At the PBE level, O20 P5 Rb3 Ti3 (Pca21) shows a V/N of 14.4 Å³ per atom. According to PBE0, A15 Cr3Ga (Pm-3n) has a Cr spin moment of 3.46 μ_B. According to r²SCAN+D3, catangasite (Ca3Ga3TaSi2O14) has a static dielectric constant ε0 of 24.0. Measurements on it find a static permittivity of 34.4 (along c, 4.2 K). According to vdW-DF2, Ce2O3 (P-3m1) has a Ce spin moment of 0.90 μ_B. According to r2SCAN, alpha-WCl6 has a V/N of 27.9 Å³ per atom. Experimentally, WCl6 (R-3) has a volume of 25.50 Å³/atom (diffraction). According to OFR2, hcp Ho (P63/mmc) has a V/N of 30.6 Å³ per atom. Measurements on Ho (P63/mmc) find a volume of 31.12 Å³/atom (diffraction). According to r2SCAN, KBO2 (R-3c) has a calculated minimum vertical gap between the valence and conduction bands of 4.81 eV. According to HSE06, orthorhombic Ba2SiO4 (Pnma) has a ΔHf of -3.09 eV/atom. Experimentally, it has a formation enthalpy of -549.03 kcal/mol (298 K). At the rVV10 level, Nd1 O3 Sc1 (Pnma) shows an elastic stiffness constant C33 of 272 GPa, an elastic stiffness constant C44 of 84.7 GPa and an elastic stiffness constant C66 of 99.3 GPa. According to BLYP, scheelite-type PbWO4 (I41/a) has an elastic stiffness constant C33 of 79.0 GPa, an elastic stiffness constant C44 of 20.1 GPa and an elastic stiffness constant C66 of 29.2 GPa. According to r²SCAN+D3, alpha-Li2O has a V/N of 7.7 Å³ per atom. In experiments on it, the volume is 8.22 Å³/atom (diffraction). At the revPBE level, Fe1 Nb1 Sb1 (F-43m) shows a Nb spin moment of 0.00 μ_B and a Fe spin moment of 0.00 μ_B.